Calculated properties

We ran PET-OMAD-S (machine-learned potential) on PbSn₈Si [I-4] (constrained to the Sn₈GeSi lattice) (remark: without LO-TO splitting) and found that its top optical phonon is 330 cm⁻¹.
We ran DFT-PBEsol on CdRuSrH₆ [Cm] (remark: doubtful: it relaxed to a cell whose proportions differ from the given one's by over 8%; without LO-TO splitting) and found that its top optical phonon is 1854 cm⁻¹.
When Ni2ZnSb [Fm-3m] is calculated with MACE-MPA-0 (machine-learned potential) (remark: without LO-TO splitting), the top optical phonon is 144 cm⁻¹.
We ran DFT-HSE06 on AlPtSr [P-62m] (remark: without LO-TO splitting) and found that its top optical phonon is 311 cm⁻¹.
When Cu₂Cr₃ [I4/mmm] (4 GPa) is calculated with DFT-r2SCAN (remark: doubtful; without LO-TO splitting), the top optical phonon is 276 cm⁻¹.
We ran DFT-HSE06 on ScNi2Si2 [I4/mmm] (remark: without LO-TO splitting) and found that its top optical phonon is 452 cm⁻¹.
When PtTl₂Br₅F [I4mm] is calculated with DFT-PBEsol (remark: without LO-TO splitting), the top optical phonon is 501 cm⁻¹.
When Al₂MoNaF₆ [Fm-3m] (constrained to the NaMoTl₂F₆ lattice) is calculated with HISS (remark: without LO-TO splitting), the top optical phonon is 538 cm⁻¹.
We ran DFT-PBEsol on strontium titanate [P2₁/m] (remark: without LO-TO splitting) and found that its top optical phonon is 833 cm⁻¹. When SrTiO3 (cubic perovskite, Pm-3m) is measured, the highest zone-centre phonon is 544 cm⁻¹ (single crystal, 300 K, infrared ellipsometry).
When ZnCu₂Br₄ [P-42m] is calculated with DFT-HSE06 (remark: without LO-TO splitting), the top optical phonon is 202 cm⁻¹.
We ran PET-OMat-S (machine-learned potential) on RuBaAs [P4/nmm] ((001) biaxial strain, ε∥ = +2%, ε⊥ = 0) (remark: without LO-TO splitting) and found that its top optical phonon is 239 cm⁻¹.
When AlRu₇ [Fm-3m] is calculated with GFN1-xTB (tight binding) (remark: without LO-TO splitting), the top optical phonon is 339 cm⁻¹.
When Rb2BeO2 [I4/mmm] is calculated with MACE-MPA-0 (machine-learned potential) (remark: without LO-TO splitting), the top optical phonon is 1400 cm⁻¹.
When AlIrF₆ [R-3] is calculated with HISS (remark: without LO-TO splitting), the top optical phonon is 705 cm⁻¹.
When O [Cmcm] (at 1.5 GPa) is calculated with DFT (LDA) (remark: without LO-TO splitting), the top optical phonon is 1611 cm⁻¹.
When CuLuOS [Cmme] is calculated with DFT-r2SCAN (remark: without LO-TO splitting), the top optical phonon is 574 cm⁻¹.